First-principles data

HSE06 hybrid DFT gives Bi2ZnO4 in No. 65 a computed band gap of 0.00 eV.
r2SCAN meta-GGA predicts that MnAs2 in No. 140 has a volume per atom of 15.6 A^3/atom.
DFT-LDA predicts that KLaCu2Sb2 in No. 12 has a net spin moment of 0.00 Bohr magnetons per atom.
r2SCAN meta-GGA predicts that La2O2(CN2) in No. 12 has a volume per atom of 15.1 A^3/atom.
r2SCAN meta-GGA gives Li2MgS2 in No. 33 a ΔHf of -1.47 eV/atom.
r2SCAN meta-GGA gives Fe5Pt3 in Cmmm a computed band gap of 0.00 eV.
r2SCAN meta-GGA gives Ra2BiPaO6 in I4/m a computed smallest direct gap of 2.75 eV.
r2SCAN meta-GGA predicts that CuAlSnS4 in Imma has a D_calc of 4.22 g/cm^3, an energy relative to the most stable decomposition products of -4 meV per atom and a cohesive energy of 3.99 eV/atom. Measurements on CuAlSnS4 (α, cubic) find a density of 4.171 g/cm³ (calculated from X-ray cell).
DFT (PBE) predicts that KI3 in No. 166 has a D_calc of 2.77 g/cm^3, an energy relative to the most stable decomposition products of 2 meV per atom and a cohesive energy of 1.96 eV/atom.
r2SCAN+rVV10 predicts that CrVO4-type TiPO4 in Cmcm has a B0 of 109 GPa. In experiments on it, the bulk modulus is 72 GPa (single crystal, room-temperature X-ray diffraction under pressure).
r2SCAN meta-GGA gives LuYSnI2 in No. 10 a net spin moment of 0.00 Bohr magnetons per atom.
HSE06 hybrid DFT predicts that orthorhombic PbCl2 has a ΔHf of -1.23 eV/atom. Experimentally, it has a formation enthalpy of -359.4 kJ/mol, or -1.242 eV/atom (298 K).